Computed values

- TaMnB (P-62m): PBE atomic volume 11.1 Å³/atom
- Ag3O (P-31m): PBE crystallographic density D_x 8.94 g cm⁻³, energy relative to competing phases 23 meV per atom, atomisation energy per atom 2.72 eV per atom, density of states at the Fermi level 0.18 per eV per atom
- RuOF (Pmn21): r²SCAN atomic volume 11.5 Å³/atom
- CdNi2O3 (P-3m1): r2SCAN+U theoretical band-gap energy 1.20 eV
- Ti2IrSi2 (C2/m): r²SCAN magnetic moment per atom 0.00 μB/atom
- CaNi2GaO6 (C2/m): r2SCAN+rVV10 crystallographic density D_x 4.66 g cm⁻³, energy relative to competing phases 26 meV per atom, atomisation energy per atom 5.00 eV per atom
- BaVHO2 (P4/mmm): r²SCAN E_f -2.23 eV per atom
- CaSn(BO3)2 (R-3c): r²SCAN magnetic moment per atom 0.00 μB/atom
- Tl4CaO3 (P3m1): r2SCAN+rVV10 crystallographic density D_x 9.26 g cm⁻³, atomisation energy per atom 3.85 eV per atom
- TaAuZn (F-43m): r²SCAN crystallographic density D_x 13.17 g cm⁻³, energy relative to competing phases 287 meV per atom, atomisation energy per atom 4.19 eV per atom
- RbZnSb2 (I4/mmm): r²SCAN atomic volume 32.5 Å³/atom
- Li2HgSc2Te5 (R3m): r2SCAN+rVV10 static relative permittivity 21.8
- CsLi4F5 (P-42m): PBE crystallographic density D_x 2.79 g cm⁻³, energy relative to competing phases 61 meV per atom, atomisation energy per atom 4.13 eV per atom
- TlPaSe3 (Pm-3m): HSE06 theoretical minimum vertical gap between the valence and conduction bands 1.65 eV
- MgCl2 (Fm-3m): PBE atomic volume 21.6 Å³/atom; vs experiment: MgCl2 (P-3m1): volume = 22.68 Å³/atom (diffraction)
- RbScHf2O6 (P-3m1): HSE06 theoretical minimum vertical gap between the valence and conduction bands 5.66 eV
- ZrNbI5 (P-1): r2SCAN+D4 atomic volume 34.5 Å³/atom
- Li2(H2PO4)2·H2O (P1): r2SCAN+D4 crystallographic density D_x 2.09 g cm⁻³, energy relative to competing phases 47 meV per atom
- CoNi (R-3m): r²SCAN magnetic moment per atom 1.26 μB/atom; vs experiment: Co0.5Ni0.5 (alloy, fcc, Fm-3m): saturation moment per atom = 1.173 μB (298 K)
- ReIrGa6 (Pmn21): r²SCAN crystallographic density D_x 9.13 g cm⁻³, energy relative to competing phases -38 meV per atom, atomisation energy per atom 4.28 eV per atom
- LuMoO4(IO3) (P3): r2SCAN+D4 atomic volume 18.8 Å³/atom
- WNiSi (Pnma): r²SCAN crystallographic density D_x 11.95 g cm⁻³, atomisation energy per atom 6.12 eV per atom, density of states at the Fermi level 0.31 per eV per atom
- calcite-type ScBO3 (R-3c): TASK theoretical TASK band gap indirectness (E_dir − E_g) 0.00 eV
- UNiRuSi2 (P4/nmm): r²SCAN atomic volume 15.8 Å³/atom
- B4C (Cm): PBE atomic volume 7.3 Å³/atom
- CsAgCl2 (P4/mbm): r2SCAN+rVV10 crystallographic density D_x 4.03 g cm⁻³, energy relative to competing phases 44 meV per atom, atomisation energy per atom 3.12 eV per atom
- NiAsSe (P213): r²SCAN E_f -0.31 eV per atom
- Sr2NiTaO6 (I4/m): r2SCAN+U atomic volume 12.1 Å³/atom
- AlOBr (Pmmn): r²SCAN magnetic moment per atom 0.00 μB/atom
- Th2MnSi3 (P6/mmm): r²SCAN magnetic moment per atom 0.42 μB/atom
- KRhIrSb2 (P4/nmm): r²SCAN bulk elastic modulus 44 GPa
- Ni2TeBr2 (R3m): r²SCAN magnetic moment per atom 0.00 μB/atom